Calculated properties

formula; symmetry; case; experimental value; theory; remark; result
Zr2SrBaO6; P4/mmm; -; -; PBEsol; -; heat of formation -3.5 eV per atom
GaAlN2; P3m1; -; -; HSE06@PBE; -; calculated smallest direct gap 3.709 eV
HfTi3O8; P2/m; -0.5% biaxial strain in the (001) plane; -; PBEsol; -; calculated bandgap 2.0 eV
maldonite (BiAu2); -; -; volume = 20.87 Å³/atom (diffraction); r2SCAN; -; atomic volume 22 Å^3/atom
B2 CoTi; Pm-3m; -1.5% axial strain in the [111] direction; -; PET-OMat-S (machine-learned potential); -; atomic volume 13 Å^3/atom
HgZn5Se2Te4; P3m1; -; -; Stillinger-Weber (force field); -; K_0 59 GPa
R-Nb2O5; -; (001)-plane biaxial strain: -1%; unstrained Nb2O5 (amorphous): band gap = 3.4 eV; PBE; doubtful: the pseudopotential, basis or grid may have caused an error; calculated bandgap 2.6 eV
Mg3Zn5O8; Pm; +1% biaxial strain in the (001) plane; -; PET-MAD-S 1.6 (machine-learned potential); -; atomic volume 12 Å^3/atom
GeSc2Se2Te2; R3m; (0001)-plane biaxial strain: +3%; -; r2SCAN; -; DOS within ~0.2 eV of E_F 0.229 states/eV per atom
B3Al3P5As; Pmm2; -; -; MACE-MPA-0 (machine-learned potential); -; atomic volume 16 Å^3/atom
VWZr2O8; Cmmm; (001)-plane biaxial strain: -1.5%; -; HSE06; -; highest spin moment of any atom 2.330 Bohr magnetons
Al4As3Sb; Cm; -; -; PBEsol; without LO-TO splitting; highest optical phonon frequency at Γ 360 cm^-1